formula & space group & system & functional & remark & result & lab value \\
\hline
trigonal Th$_{2}$SiH$_{2}$S & P$\bar{3}$m1 & - & r2SCAN & - & magnetization M 0.00 μ_B/atom & - \\
Yb2FeH6 & Fm-3m & - & r2SCAN & - & atomic volume 9.1 Å³ per atom & - \\
trigonal MgTa$_{9}$MoGa & P3c1 & - & r2SCAN & - & bulk modulus K 181 GPa & - \\
cubic LiBeP & F$\bar{4}$3m & bands: hse06, direction: fastest, kelvin: 300, field: 100, length: 50, screening: 0.054 & ensemble Monte Carlo (on r2SCAN's valleys corrected by HSE06, with an input set by hand) & with an input chosen by hand & μ$_{e}$ along the field (Monte Carlo) 660 cm2/V·s & - \\
rhombohedral MgGa$_{2}$HfN$_{4}$ & R$\bar{3}$m & - & r2SCAN, of the electrons alone, at long wavelengths & - & birefringence 0.118; index of refraction (n) 2.523 & - \\
monoclinic BaBiO$_{3}$ & C2/m & - & r2SCAN & - & atomic volume 16.6 Å³ per atom & volume = 16.51 Å³/atom (diffraction) \\
orthorhombic LiAlSiS$_{4}$ & C222$_{1}$ & - & HSE06 & - & computed band gap E$_{g}$ 3.93 eV & - \\
scheelite-type SrCrO$_{4}$ & - & (112) face, no spin & r2SCAN & - & surface energy 0.51 J/m2 & - \\
Mn7Ni4Al5 & P4mm & (110) surface & r2SCAN & - & surface energy 1.77 J/m2 & - \\
orthorhombic InS & Pnnm & - & DD-RSH-CAM with spin-orbit coupling & - & offset of the lowest direct gap above the band gap calculated with DD-RSH-CAM 0.57 eV & - \\
tetragonal TiMoC$_{2}$ & I4$_{1}$/amd & - & r2SCAN & - & bulk modulus K 312 GPa & - \\
cubic Ta$_{6}$AlSn & Pm$\bar{3}$ & (221) face & PBEsol & - & surface energy 2.23 J/m2 & - \\